Calculations on lead ruthenium selenide (Pb₃₁RuSe₃₂) (space group Fmm2, orthorhombic) with r²SCAN+rVV10 yield a shear modulus of 27 GPa and a Young's modulus of 69 GPa.

Calculations on intermetallic HfTaNb (space group P4/nmm, tetragonal) with r²SCAN yield a shear modulus of 37 GPa and a Young's modulus of 103 GPa.

With r²SCAN+U+rVV10, we obtain for SrBiFeTiO₆ (space group R3, rhombohedral) a shear modulus of 71 GPa and a Young's modulus of 180 GPa.

With r²SCAN, we obtain for intermetallic Li₈Ag₅ (space group I-43m, cubic) a shear modulus of 17 GPa and a Young's modulus of 45 GPa.

Calculations on yttrium scandium germanide (YSc₁₅Ge₃₂) (space group Cm, monoclinic) with r²SCAN yield a shear modulus of 60 GPa and a Young's modulus of 145 GPa.

With r²SCAN, we obtain for HfW2O8 (space group P213) a shear modulus of 34 GPa and a Young's modulus of 93 GPa.

With r²SCAN, we obtain for zirconium niobium phosphide (Zr₂₆NbP₂₇) (space group Fm-3m, cubic) a shear modulus of 83 GPa and a Young's modulus of 209 GPa.

Calculations on rubidium indium antimonide (Rb₃In₂Sb₃) (space group Cmcm, orthorhombic) with r²SCAN+rVV10 yield a shear modulus of 13 GPa and a Young's modulus of 32 GPa.

With r²SCAN+rVV10, we obtain for MoI2 (space group Cmce) a shear modulus of 10 GPa and a Young's modulus of 24 GPa.

With r²SCAN, we obtain for manganese ruthenium arsenide (MnRuAs₂) (space group Pmn2₁, orthorhombic) a shear modulus of 62 GPa and a Young's modulus of 159 GPa.

With r²SCAN, we obtain for wurtzite-stannite Ag₂HgGeS₄ a shear modulus of 15 GPa and a Young's modulus of 42 GPa.

With PBEsol, we obtain for Cr3Si-type Mo₃Si a shear modulus of 139 GPa and a Young's modulus of 356 GPa. As measured, Mo3Si (Pm-3n) has a Young's modulus of 294.2 GPa (293 K).

With r²SCAN, we obtain for manganese ruthenium silicide (MnRu₁₆Si₁₅) (space group Fm-3m, cubic) a shear modulus of 111 GPa and a Young's modulus of 293 GPa.

With r²SCAN, we obtain for hafnium oxide (HfO₂) (space group P4₂/nmc, tetragonal) a shear modulus of 64 GPa and a Young's modulus of 173 GPa. In experiments on HfO2 (P21/c), the shear modulus is 109.2 GPa (powder, sonic resonance at room temperature). In experiments on HfO2 (monoclinic, P21/c), the Young's modulus is 240 GPa (298 K).

With PBEsol, we obtain for rock-salt MgS (space group Fm-3m, cubic) a shear modulus of 55 GPa and a Young's modulus of 133 GPa.

Calculations on YAg3P2S8 (space group C2/c) with r²SCAN+rVV10 yield a shear modulus of 12 GPa and a Young's modulus of 33 GPa.

Calculations on Li₂GeS₃ (space group P6₁, hexagonal) with r²SCAN yield a shear modulus of 17 GPa and a Young's modulus of 43 GPa.

With r²SCAN, we obtain for barium magnesium ruthenium oxide (Ba₇MgRu₁₆O₄₈) (space group P31m, trigonal) a shear modulus of 34 GPa and a Young's modulus of 91 GPa.

Calculations on intermetallic ZrNiIr (space group Imma, orthorhombic) with PBEsol yield a shear modulus of 102 GPa and a Young's modulus of 266 GPa.

Calculations on potassium sodium magnesium oxide (KNaMg₃O₄) (space group P-1, triclinic) with r²SCAN yield a shear modulus of 40 GPa and a Young's modulus of 103 GPa.

With r²SCAN, we obtain for LaCu3Al2 (space group Cmmm) a shear modulus of 55 GPa and a Young's modulus of 140 GPa.

Calculations on intermetallic Pt₃Cu₂ (space group R-3m, rhombohedral) with r²SCAN yield a shear modulus of 77 GPa and a Young's modulus of 208 GPa.

Calculations on magnesium cobalt tin germanide (Mg₁₆Co₁₅SnGe₁₆) (space group I-42m, tetragonal) with r²SCAN yield a shear modulus of 49 GPa and a Young's modulus of 124 GPa.

With r²SCAN, we obtain for intermetallic TiRh₈ (space group I4/mmm, tetragonal) a shear modulus of 142 GPa and a Young's modulus of 361 GPa.